First-principles data

VMnRu2 (P4/mmm) was studied in optB88-vdW+SOC, where its DOS near E_F (about ±0.2 eV) equals 0.726 states/eV per atom, its maximum atom-resolved spin moment equals 3.077 Bohr magnetons and its largest absolute orbital contribution to an atom's magnetic moment equals 0.032 Bohr magnetons.
rhombohedral LaFeO3 ((0001) in-plane biaxial strain of +1.2%) was studied in BEEF-vdW, where its DOS near E_F (about ±0.2 eV) equals 0.547 states/eV per atom, its spin polarisation near the Fermi level equals -47.30 %, its maximum atom-resolved spin moment equals 3.272 Bohr magnetons, its energy relative to the unstrained structure equals 1.460 meV atom⁻¹ and its mean in-plane stress (negative in compression) equals 2.429 GPa. As measured, unstrained LaFeO3 (Pnma) has an ordered moment of 3.77 μB (powder, for Fe, time-of-flight neutron diffraction).
Within r2SCAN, VRh (Cmmm) ((100) in-plane biaxial strain of +4.5%) is found to have a DOS near E_F (about ±0.2 eV) of 0.569 states/eV per atom, an average Fermi velocity of 2.964 10⁵ m/s, an energy relative to the unstrained structure of 57.88 meV atom⁻¹ and a mean in-plane stress (negative in compression) of 14.84 GPa.
CoPtSi (F-43m) (using the IrPtSi cell parameters) was studied in LDA, where its DOS near E_F (about ±0.2 eV) equals 0.593 states/eV per atom, its average Fermi velocity equals 5.055 10⁵ m/s and its maximum atom-resolved spin moment equals 0.000 Bohr magnetons.
WMoGe4 (C2/m) was studied in PBEsol, where its DOS near E_F (about ±0.2 eV) equals 0.261 states/eV per atom, its Drude plasma energy ħω_p averaged over directions equals 2.803 eV and its (ρλ)_avg over directions equals 30.26 10⁻¹⁶ Ω m².
Within HSE06, ZrCoPtZn (F-43m) (using the ZrCoNiZn cell parameters) is found to have a DOS near E_F (about ±0.2 eV) of 0.250 states/eV per atom, a spin polarisation near the Fermi level of 96.67 % and a maximum atom-resolved spin moment of 1.560 Bohr magnetons.
Au2SbSn (Pm) was studied in PBEsol, where its DOS near E_F (about ±0.2 eV) equals 0.416 states/eV per atom, its average Fermi velocity equals 10.19 10⁵ m/s, its Voigt–Reuss–Hill shear modulus equals 21.51 GPa, its VRH Young's modulus equals 60.08 GPa, its Drude plasma energy ħω_p averaged over directions equals 7.926 eV and its (ρλ)_avg over directions equals 9.013 10⁻¹⁶ Ω m².
MgTiZn6 (P4/mmm) was studied in PBEsol, where its DOS near E_F (about ±0.2 eV) equals 0.603 states/eV per atom, its Voigt–Reuss–Hill shear modulus equals 35.30 GPa, its VRH Young's modulus equals 93.48 GPa, its stiffness matrix element C11 equals 128.1 GPa, its stiffness matrix element C12 equals 59.73 GPa and its stiffness matrix element C13 equals 79.77 GPa.
Within r2SCAN, LaZnGa2 (R-3m) (using the LaAuGa2 cell parameters) is found to have a DOS near E_F (about ±0.2 eV) of 0.342 states/eV per atom, an average Fermi velocity of 6.094 10⁵ m/s, a Drude plasma energy ħω_p averaged over directions of 4.023 eV, an ab-plane unscreened plasma frequency of 4.039 eV, a Drude plasma energy ħω_p along the c axis of 3.992 eV and a (ρλ)_avg over directions of 20.36 10⁻¹⁶ Ω m².
TiAl3-type VPd3 was studied in AM05+SOC, where its DOS near E_F (about ±0.2 eV) equals 0.871 states/eV per atom, its maximum atom-resolved spin moment equals 0.423 Bohr magnetons and its largest absolute orbital contribution to an atom's magnetic moment equals 0.007 Bohr magnetons.
Within PBEsol, Rh3AgGa2 (P2/m) (remark: doubtful: it relaxed to a cell whose proportions differ from the given one's by over 8%) is found to have a DOS near E_F (about ±0.2 eV) of 0.540 states/eV per atom, a Voigt–Reuss–Hill shear modulus of 56.14 GPa, a VRH Young's modulus of 154.2 GPa, a Voigt-Reuss-Hill Poisson ratio ν_VRH of 0.374, a polycrystalline longitudinal sound velocity of 5.026 km s⁻¹ and a polycrystalline shear wave velocity of 2.258 km s⁻¹.
Pd was studied in optB88-vdW, where its DOS near E_F (about ±0.2 eV) equals 2.311 states/eV per atom, its average Fermi velocity equals 2.785 10⁵ m/s, its Drude plasma energy ħω_p averaged over directions equals 7.025 eV and its (ρλ)_avg over directions equals 4.397 10⁻¹⁶ Ω m². Experiment gives Pd (Fm-3m) a plasma energy of 6.5 eV (crystalline, Drude range up to 0.16 eV, damping 0.16 eV, optical).
Pd5SiAs (P4/mmm) was studied in LDA, where its DOS near E_F (about ±0.2 eV) equals 0.426 states/eV per atom.
Within LDA (VWN), Zr3Ti3CuSe2 (P-62m) is found to have a DOS near E_F (about ±0.2 eV) of 0.576 states/eV per atom.
Within PBEsol, Rh3Sn (I4/mmm) ((100) in-plane biaxial strain of -2%) is found to have a DOS near E_F (about ±0.2 eV) of 1.301 states/eV per atom, an average Fermi velocity of 2.041 10⁵ m/s, an energy relative to the unstrained structure of 12.64 meV atom⁻¹ and a mean in-plane stress (negative in compression) of -7.022 GPa.
Within LDA, Y4N3 (I4/mmm) is found to have a DOS near E_F (about ±0.2 eV) of 0.343 states/eV per atom.
Si5C (I-4m2) was studied in r2SCAN+D3(BJ), where its DOS near E_F (about ±0.2 eV) equals 0.031 states/eV per atom.
Within HISS, HfNb2Si2C5 (R3m) is found to have a DOS near E_F (about ±0.2 eV) of 0.261 states/eV per atom.
Within BEEF-vdW, CaNi3ZnAl (P2/m) (-0.5% uniaxial deformation along [100]) is found to have a DOS near E_F (about ±0.2 eV) of 0.561 states/eV per atom, an energy relative to the unstrained structure of 0.146 meV atom⁻¹ and an applied uniaxial stress (σ > 0 for tension) of -0.605 GPa.
Within HSE06, LaPdCu2 (R3m) is found to have a DOS near E_F (about ±0.2 eV) of 0.379 states/eV per atom and an average Fermi velocity of 5.763 10⁵ m/s.
Within HSE06, ZrIn2Ga (I4/mmm) is found to have a DOS near E_F (about ±0.2 eV) of 0.258 states/eV per atom and an average Fermi velocity of 8.435 10⁵ m/s.
V6ZnAu (Pm-3) was studied in optB88-vdW, where its DOS near E_F (about ±0.2 eV) equals 1.523 states/eV per atom, its spin polarisation near the Fermi level equals 18.76 % and its maximum atom-resolved spin moment equals 0.349 Bohr magnetons.
MgGa2 (P6/mmm) was studied in HSE06, where its DOS near E_F (about ±0.2 eV) equals 0.244 states/eV per atom.
WHfS3Se (P3m1) was studied in LDA (VWN), where its DOS near E_F (about ±0.2 eV) equals 0.256 states/eV per atom.
Zr8Pd (I4/mmm) (using the Ta8Pd cell parameters) was studied in HSE06, where its DOS near E_F (about ±0.2 eV) equals 0.996 states/eV per atom.
Sc2SiTe (R-3m) ((10-10) in-plane biaxial strain of +1%) was studied in PBEsol, where its DOS near E_F (about ±0.2 eV) equals 0.226 states/eV per atom, its average Fermi velocity equals 5.531 10⁵ m/s, its energy relative to the unstrained structure equals 1.737 meV atom⁻¹ and its mean in-plane stress (negative in compression) equals 1.205 GPa.
Within HSE06, FrPtH2 (Cmcm) (remark: doubtful: the k-mesh, or the interpolation on it, may be too coarse) is found to have a DOS near E_F (about ±0.2 eV) of 0.154 states/eV per atom.
MgSc3Pd2 (P4/mmm) was studied in r2SCAN, where its DOS near E_F (about ±0.2 eV) equals 0.713 states/eV per atom.
TiB3N4 (Pm) was studied in MGGAC, where its DOS near E_F (about ±0.2 eV) equals 0.191 states/eV per atom.
WNbSi2 (P4mm) was studied in HSE06, where its DOS near E_F (about ±0.2 eV) equals 0.310 states/eV per atom and its average Fermi velocity equals 5.198 10⁵ m/s.
MgLaCu2Zn2 (P-3m1) (using the MgLaAu2Zn2 cell parameters) was studied in rev-vdW-DF2, where its DOS near E_F (about ±0.2 eV) equals 0.677 states/eV per atom.
alpha-Co (P63/mmc) (sheared by +1.5% between the [1-100] and [0001] axes) was studied in AM05, where its DOS near E_F (about ±0.2 eV) equals 0.828 states/eV per atom, its average Fermi velocity equals 3.528 10⁵ m/s, its spin polarisation near the Fermi level equals -62.97 %, its maximum atom-resolved spin moment equals 1.681 Bohr magnetons, its energy relative to the unstrained structure equals 0.842 meV atom⁻¹ and its shear stress equals 1.719 GPa. In experiments on unstrained Co (P63/mmc), the ordered moment is 1.71 μB (powder, for Co).